Computed values

Mg4Zn3O7 in #160 by GGA-PBE => theoretical band gap 2.34 eV
B2 PdBe in Pm-3m by GGA-PBE => volume 11.4 Å³ per atom [lab value: volume 11.13 Å³/atom (diffraction)]
Hf4CN3 in #47 by GGA-PBE => lattice constant a 3.234 Å, lattice constant b 4.550 Å, lattice constant c 6.463 Å, density 13.41 g/cm³, mean distance to the nearest neighbour 2.268 Å
CuPt in P-6m2 by WC => resistivity times mean free path, ρλ (in the basal plane) 6.784 10⁻¹⁶ Ω m², resistivity times mean free path, ρλ (along c) 12.69 10⁻¹⁶ Ω m²